First-principles data

When Hg2WO4 (mercurous tungstate) (C2/c, monoclinic) is calculated with DD-r2SCANH with spin-orbit coupling, the calculated energy band gap is 3.23 eV.
As measured, Sr2ZnGe2O7 (P-421m) has a band gap of 4.31 eV (powder, 295 K, diffuse reflectance). When melilite-type Sr2ZnGe2O7 is calculated with HSE06, the calculated energy band gap is 5.04 eV.
We ran GW (G0W0@r2SCAN) on Sr2(O2)F2 (C2/m, monoclinic) (start: r²SCAN) and found that its calculated energy band gap is 6.60 eV.
We ran DD-RSH-CAM with spin-orbit coupling on YZn3P3 (P63/mmc, hexagonal) and found that its calculated energy band gap is 0.73 eV.
We ran r2SCAN on V6NiGa (Pm-3, cubic) and found that its calculated energy band gap is 0.00 eV.
We ran HSE06 on Zn3BeSe4 (P-43m, cubic) and found that its calculated energy band gap is 2.93 eV.
We ran rev-vdW-DF2 on GeAs2Se4 (R-3m, rhombohedral) and found that its calculated energy band gap is 0.31 eV.
We ran HSE06 on LiGaI3 (P21/m, monoclinic) and found that its calculated energy band gap is 3.26 eV.
We ran r2SCAN on Pr15LuI16O80 (C2, monoclinic) (remark: 4f levels left out) and found that its calculated energy band gap is 1.95 eV.
We ran HSE06 on GaSb3O6 (Cmc21, orthorhombic) and found that its calculated energy band gap is 3.99 eV.
When ordered Cd0.8Zn0.2Se (R3m, rhombohedral) is calculated with HSE06 with spin-orbit coupling, the calculated energy band gap is 1.43 eV.
When Cd3ZnTe4 (I-42m) is calculated with r2SCAN+rVV10, the calculated energy band gap is 1.26 eV.
We ran HSE06 on MoCoGe (Pnma) and found that its calculated energy band gap is 0.00 eV.
We ran DD-RSH-CAM on Pr2Zr2O7 (praseodymium zirconate) (Fd-3m, cubic) (remark: 4f levels left out) and found that its calculated energy band gap is 6.42 eV.
As measured, TlInSe2 (I4/mcm) has a band gap of 1.1 eV. When tetragonal TlInSe2 (I4/mcm) is calculated with HSE06, the calculated energy band gap is 1.11 eV.
When Ag40PbSi7O32 (Cm, monoclinic) is calculated with r2SCANh, the calculated energy band gap is 1.33 eV.